First-principles data

La4Re6O19 in I23 by DFT-r2SCAN -> V_zz(La) 9.58 ×10²¹ V/m², La quadrupolar asymmetry parameter η_Q 0.03, magnitude of C_Q(La) 47.7 MHz, highest NQR transition frequency for La 10.2 MHz, V_zz(Re) 6.66 ×10²¹ V/m², Re quadrupolar asymmetry parameter η_Q 0.72
monoclinic cesium lead fluoride Cs3PbF6 in P21/c by DFT-r2SCAN -> volume per atom 24.4 Å^3/atom
Bi2NiGeO6 in R3 by r2SCAN+U -> enthalpy of formation -1.49 eV per atom
orthorhombic MgAgCd2 intermetallic in Pmmn by DFT-r2SCAN -> reflectivity (450 nm) 80 %, reflectivity (550 nm) 78 %, reflectivity (633 nm) 75 %, reflectivity (650 nm) 73 %
tetragonal Ta4W intermetallic in I4/m by DFT-r2SCAN (remark: metallic, and in good metals electrons carry most of the heat) -> ratio of bulk modulus to shear modulus 2.89, speed of sound (longitudinal) 4.32 km s⁻¹, v_t 2.10 km s⁻¹, v_m 2.36 km s⁻¹, T_D 270 K, minimum phonon thermal conductivity 0.70 W/(m·K)
Cs2Sn2ICl5 in Amm2 by r2SCAN+rVV10 -> enthalpy of formation -1.58 eV per atom
rhombohedral Rh3Al4 intermetallic in R-3m by DFT-r2SCAN -> bulk modulus B 173 GPa
cubic Au3Cd intermetallic in Pm-3m by DFT-r2SCAN -> N(E_F) 0.29 per eV per atom
rhombohedral Ba2PdCuAl6 intermetallic in R-3m by DFT-r2SCAN -> NN Pd–Al separation 2.48 Å, NN Cu–Al separation 2.60 Å, NN Ba–Al separation 3.56 Å
tetragonal europium iridium silicide EuIr2Si2 in I4/mmm by DFT-r2SCAN -> volume per atom 17.1 Å^3/atom; vs experiment: volume 16.78 Å³/atom (diffraction)
rhombohedral thallium strontium chromium oxide Tl2SrCr2O8 in R-3m by DFT-HSE06 -> computed VBM–CBM gap 3.52 eV
Y2RhAs2 in P63/mmc by DFT-r2SCAN -> Re(ε) at 633 nm 4.0, optical dielectric constant (imaginary part, 633 nm) 8.2
rhombohedral copper tantalum fluoride CuTaF6 in R-3 by DFT-r2SCAN -> bulk modulus B 16 GPa
RbBa(NH2)3 in C2/c by DFT-r2SCAN -> enthalpy of formation -0.54 eV per atom
triclinic C34H30N2NiO12 in P-1 by r2SCAN+rVV10 shifted to the HSE06 gap -> n at 589 nm along the indicatrix axis 45° from the crystallographic c axis 1.69, refractive index at 589 nm for light polarized at 25° to b 1.87, n (λ = 589 nm, E at 24° to a) 1.96
triclinic MgZnNiMnTi4O12 in P1 by r2SCAN+U -> number of electrons in occupied 3d states per Zn atom 9.9, occupied Zn 3d band centre relative to the VBM -5.35 eV, number of electrons in occupied 3d states per Ni atom 8.2, occupied Ni 3d band centre relative to the VBM -3.42 eV, number of electrons in occupied 3d states per Mn atom 5.1, occupied Mn 3d band centre relative to the VBM -2.21 eV
cubic bismuth cobalt sulfide BiCoS in P213 by DFT-r2SCAN -> enthalpy of formation -0.18 eV per atom
Ba3Mg7Zn2 in R-3m by DFT-r2SCAN -> width of the hyperbolic region 0.00 eV, mean ε2 over 800–2500 nm (interband only, no Drude term) 40
monoclinic calcium yttrium sulfide Ca3Y4S8 in C2/m by DFT-r2SCAN -> NN Y–S separation 2.72 Å, NN Ca–S separation 2.79 Å
AlTi3N4 in Pm-3m by DFT-r2SCAN -> colour parameter L* 74, a* value 19, CIELAB b* (+ yellow, − blue) 49, chroma in the CIE L*a*b* colour space 52
monoclinic NaAg2TeCl8 in P2/m by r2SCAN+rVV10 -> local magnetic moment on Ag 0.21 μB
rhombohedral hafnium carbide Hf3C2 in R-3m by DFT-r2SCAN -> unscreened free-carrier plasma energy ħω_p 3.62 eV, minimum Drude plasma frequency over polarization directions 3.10 eV, lowest bulk plasmon energy 20.57 eV, solar-weighted absorptance of an optically thick sample 52 %, T_vis of a 10 nm film 31 %, width of the hyperbolic region 0.00 eV
rhombohedral bismuth tin oxide Bi6SnO12 in R-3 by DFT-HSE06 -> computed band gap in one spin channel 3.82 eV
orthorhombic ScMn5Al7 intermetallic in Imm2 by DFT-r2SCAN -> number of electrons in occupied 3d states per Sc atom 1.9, centre of gravity of the occupied Sc 3d states with respect to the Fermi energy -1.90 eV, number of electrons in occupied 3d states per Mn atom 5.8, centre of gravity of the occupied Mn 3d states with respect to the Fermi energy -2.67 eV, number of electrons in occupied 3p states per Al atom 2.4, centre of gravity of the occupied Al 3p states with respect to the Fermi energy -3.61 eV